When As substituting for O (4-fold site) in Bi3InO6 in R-3 (1 in 24) is calculated with GW (G0W0@r2SCAN) (remark: doubtful), the calculated widest DOS gap near the Fermi level EF is 1.255 eV. We ran HSE on Y_Sr in tetragonal strontium titanium trioxide (1 out of 8) and found that its calculated widest DOS gap near the Fermi level EF is 3.484 eV and its calculated ε(lowest unoccupied) − ε(highest occupied) is 0.000 eV. In the lab, undoped SrTiO3 (perovskite, I4/mcm) shows a band gap of 3.22 eV (single crystal, 8 K, photoluminescence). When V_Hg^0 (site 1 of 2) in CdHg2Zn2Te5 in #8 (30-atom supercell) is calculated with HSE, the calculated widest DOS gap near the Fermi level EF is 0.877 eV and the calculated ε(lowest unoccupied) − ε(highest occupied) is 0.000 eV. We ran HSE on Y substituting for Sn in cubic BaSnO3 in Pm-3m (1 in 8) (remark: doubtful: the moment doesn't fit the electron count, so bands are partly filled on this k-mesh) and found that its calculated widest DOS gap near the Fermi level EF is 3.261 eV, its calculated ε(lowest unoccupied) − ε(highest occupied) is 0.000 eV, its total magnetization of the cell is 0.501 μ_B and its largest local spin magnetic moment μ_spin is 0.056 μ_B. In the lab, undoped BaSnO3 (Pm-3m) shows a band gap of 3.0 eV. When Ge_Sb in Cs2K2ZnSb2 in #166 (1 out of 8) is calculated with DFT-LDA, the calculated widest DOS gap near the Fermi level EF is 0.374 eV and the calculated ε(lowest unoccupied) − ε(highest occupied) is 0.000 eV. We ran HSE on GeSi8C in Cm and found that its calculated widest DOS gap near the Fermi level EF is 0.334 eV and its calculated ε(lowest unoccupied) − ε(highest occupied) is 0.334 eV. We ran HISS on NbSi7N8O4 in P1 (close pair) (remark: doubtful) and found that its calculated widest DOS gap near the Fermi level EF is 2.555 eV. We ran HISS on S_Se in Cd2SeTe in #26 (1 out of 8) and found that its calculated widest DOS gap near the Fermi level EF is 1.787 eV and its calculated ε(lowest unoccupied) − ε(highest occupied) is 1.787 eV. We ran B3LYP on V_S^0 (site 3 of 8) in Cd3Hg4ZnS8 in #6 (32-atom supercell) and found that its calculated widest DOS gap near the Fermi level EF is 1.994 eV and its calculated ε(lowest unoccupied) − ε(highest occupied) is 1.994 eV. When Ca_K (10-fold site) in K5PdO2Br in #123 (1 out of 20) is calculated with HSE, the calculated widest DOS gap near the Fermi level EF is 1.329 eV and the calculated ε(lowest unoccupied) − ε(highest occupied) is 0.000 eV. We ran HSE on NaMgCuF6 in #149 and found that its calculated widest DOS gap near the Fermi level EF is 4.952 eV, its calculated ε(lowest unoccupied) − ε(highest occupied) is 4.147 eV and its largest local spin magnetic moment μ_spin is 1.300 μ_B. When V_O^0 (site 5 of 8) in Mg3In2SnO8 in #8 (28-atom supercell) is calculated with MS0, the calculated widest DOS gap near the Fermi level EF is 0.778 eV and the calculated ε(lowest unoccupied) − ε(highest occupied) is 0.778 eV.